## HgMg5S3Se3 in P3m1, #156
r²SCAN results
cell parameter a: 4.138 Å
c-axis length: 20.23 Å
mass per unit volume: 3.627 g/cm^3
mean NN distance: 2.509 Å

## Sr2IrGaN in P4/mmm, #123
r²SCAN results
enthalpy of formation: -0.56 eV/atom

## CdHgZn2S4 in P-42m, #111, applied [110]–[001] shear of +1.8%
Hartree-Fock+SOC results
remark: without LO-TO splitting
ω_max(Γ): 313 cm-1

## ZnHgSTe in Pmm2, #25
HSE results
calculated minimum vertical band gap: 0.539 eV

## BaRhInSn in R3m, #160
r²SCAN results
room-temperature resistivity: 52.1 uOhm cm

## Ca2TiO4 in I4/mmm, #139
r²SCAN results
mean atomic volume: 12.5 Å3/atom

## scheelite-type CaMoO4 in I4_1/a, #88
GGA-PBEsol results
VRH shear modulus G: 36.48 GPa
E_VRH: 95.32 GPa
elastic constant C11: 144.5 GPa
elastic constant C12: 65.41 GPa
elastic constant C13: 49.25 GPa
elastic constant C33: 126.9 GPa
measured: shear modulus = 39.9 GPa (powellite, single crystal, 298 K, isotropic average), Young's modulus = 103 GPa, C11 = 144.7 GPa (tetragonal, single crystal, 298 K), C12 = 64.8 GPa (single crystal, 293 K), C13 = 44.6 GPa (single crystal), C33 = 126 GPa (single crystal, 293 K)

## ordered CdS0.4Te0.6 in I-4m2, #119
GGA-PBEsol results
enthalpy of formation: -0.46 eV/atom

## BiCrO3 in R-3c, #167
PET-OMat-S (machine-learned potential) results
remark: not the ground state
mean atomic volume: 12.1 Å3/atom
measured: BiCrO3 (C2/c): volume = 11.77 Å³/atom (50 K, diffraction)

## Sc5InN6 in P-3m1
GGA-PBEsol results
remark: without LO-TO splitting
ω_max(Γ): 638 cm-1

## RbZn2BO3Cl2 in R32
GGA-PBEsol results
harmonic average of the effective mass of holes over crystal directions: 1.965 m_0
VRH shear modulus G: 14.21 GPa
E_VRH: 37.30 GPa
elastic constant C11: 92.95 GPa
elastic constant C12: 38.10 GPa

## In2Ga3N5 in I-4m2
r2SCAN+D4 results
calculated bandgap: 0.87 eV
measured: In2Ga3N5 (alloy, P63mc): band gap = 2.05 eV (film, optical transmission)